DFT results

When Nb₂WSe₂Te₄ (space group P3m1, No. 156) is calculated with HSE, the mean density of states in a window of roughly ±0.4 eV centred on E_F is 0.480 states/eV per atom.
We ran r²SCAN on YBiV₂O₈ (space group I4̄m2, No. 119) and found that its computed largest E_g near the Fermi energy is 3.059 eV and its computed E_LUMO − E_HOMO is 3.059 eV. As measured, Bi0.5Y0.5VO4 (alloy, I41/amd) has a band gap of 2.7 eV (diffuse reflectance onset).
When Ta₂W₅ (space group R3̄m, No. 166) is calculated with MACE-MPA-0 (machine-learned potential), the bulk modulus B is 338 GPa.
When Ge₁₁Si (space group R3, No. 146) is calculated with r²SCAN, the length of lattice vector a is 6.888 Å and the cell length c is 19.71 Å.
We ran TASK on the (110) surface of PtGaAl4 (space group I41/amd) (10.5 Å film) and found that its computed bandgap energy is 0.00 eV.
We ran mBEEF on the neutral point defect Zrᵢ in SnZr₂MoS₈ (space group C2/m, No. 12) (calculated in a cell of 24 atoms) and found that its mean density of states in a window of roughly ±0.4 eV centred on E_F is 0.404 states/eV per atom.
We ran HSE on the neutral point defect Ti_{Ir} in ZrTiMoIr (space group F4̄3m, No. 216) (32 atoms per supercell, pure elements as reference) (remark: doubtful: it includes the strain energy of another functional's geometry) and found that its formation enthalpy is 2.14 eV.
When the point defect Ag_{W} in tetragonal WO₃ (space group P4/ncc, No. 130) (substitution level 1/8) is calculated with HSE (remark: doubtful: the cell isn't fully relaxed), the computed largest E_g near the Fermi energy is 0.830 eV and the computed E_LUMO − E_HOMO is 0.000 eV. Experimentally, undoped WO3 (phase not stated) has a band gap of 2.6 eV (direct).
We ran PBEsol+DMFT on a (001) slab of Y₂CoAl₄Ge₂ (approximately 10 Å thick, indexed in the unit cell of the ordered structure) and found that its maximum long-time d-shell magnetic moment in the paramagnetic phase is 0.072 μ_B, its maximum instantaneous local moment of a d shell is 1.309 μ_B and its effective mass enhancement is 1.035.
We ran r²SCAN on a neutral Au-on-Pt antisite in PtAu7 (space group Fm-3m) (32-atom cell) and found that its mean density of states in a window of roughly ±0.4 eV centred on E_F is 0.261 states/eV per atom.
We ran HISS on a Sr₂Ag₂NiO₂Se₂(100) slab (space group I4/mmm, No. 139) (d_slab = 4.0 Å) and found that its magnetic moment is 0.20 μB per atom.
We ran GGA-PBEsol on the neutral point defect V_{Np} in NpSi₂ (space group C2/c, No. 15) (calculated in a cell of 24 atoms) and found that its mean outward relaxation of the nearest neighbours around the defect is -0.048 Å and its maximum host-atom displacement is 0.095 Å.